As measured, FeBiO3 (perovskite) has a saturation moment per atom of 0.01 μB (in a saturating field, 5 K, weak ferromagnetism of canted antiferromagnet, epitaxial film, SQUID magnetometry). Calculations on FeBiO3 (R3c) with PBEsol (remark: not the ground state) yield a magnetic moment per atom of 0.64 μ_B/atom.
Calculations on Pb3Zr3C4Ge2 (P3m1) with LDA yield a density of states N(E) averaged over approximately EF ± 0.4 eV of 0.407 states/eV per atom.
Calculations on GeSi13 (Cm) with HSE06@PBE yield a computed minimum direct band gap of 1.556 eV.
Measurements on unstrained In0.5Ga0.5P (alloy, F-43m) find a band gap of 1.98 eV. Calculations on ordered In0.5Ga0.5P (Pmn21) (-2.25% (001) biaxial strain, out-of-plane dimension fixed) with HSE06@PBE yield a computed minimum direct band gap of 1.829 eV.
Calculations on AlCuTe2 (P3m1) (external pressure of 4 GPa) with MACE-MPA-0 (machine-learned potential) yield a cell volume per atom of 26.2 A^3/atom.
With LDA, we obtain for Au2Sc3CsTe6 (C2/m) (ε_[010] = -0.75%, uniaxial) a d_max from Sc to its first coordination shell of 2.932 Å and an average Poisson strain of 0.170 %.
Calculations on ordered SnS0.75Se1.25 (Cm) with PET-OMAD-S+D3(BJ) (machine-learned potential) (remark: without LO-TO splitting) yield a highest-frequency Γ mode without LO–TO splitting of 308 cm⁻¹.
Calculations on TaWS2Se2 (P3m1) with optB88-vdW (remark: doubtful: it includes the strain energy of another functional's geometry) yield an E_f of -0.86 eV atom⁻¹.
In the lab, CaFCl (P4/nmm) at ambient pressure shows a volume of 17.23 Å³/atom (diffraction). With PET-OMat-S+D3(BJ) (machine-learned potential), we obtain for rorisite (CaFCl) (external pressure of 10 GPa) a cell volume per atom of 15.0 A^3/atom.
With HSE06@PBE, we obtain for MgZnAsF (P3m1) a computed electronic band gap of 1.40 eV.
With MACE-MPA-0 (machine-learned potential), we obtain for FeNi (R-3m) a relative energy E_rel (reference: P-6m2 structure) of 0.63 meV per atom.
Calculations on NbCrN2 (P4/mmm) (spin-polarized, FM) with PBEsol yield a density of states N(E) averaged over approximately EF ± 0.4 eV of 0.466 states/eV per atom, a spin polarisation near the Fermi level of 2.85 % and a maximum local spin moment of 2.346 μ_B.
With r2SCAN, we obtain for PbGe4Si7 (Cm) a density ρ of 4.307 g/cm3, a mean distance to the closest neighbouring atom of 2.395 Å, an a-axis lattice constant of 14.78 Å, a lattice parameter b of 3.959 Å, a cell length c of 9.518 Å and a conventional-cell β of 106.1 °.
With PET-OMat-S (machine-learned potential), we obtain for Ga2Cr3W3 (Pmm2) an E_f of 0.12 eV atom⁻¹.
Experimentally, ZrSiO4 (α, I41/amd) has a formation enthalpy of -2031.2 kJ/mol (298 K). With BLYP, we obtain for ZrSiO4 (I41md) (remark: doubtful: it includes the strain energy of another functional's geometry) an E_f of -2.85 eV atom⁻¹.
With HSE06, we obtain for TiGeSiO6 (P2) ((001)-plane biaxial strain: -3%) a computed electronic band gap of 6.11 eV.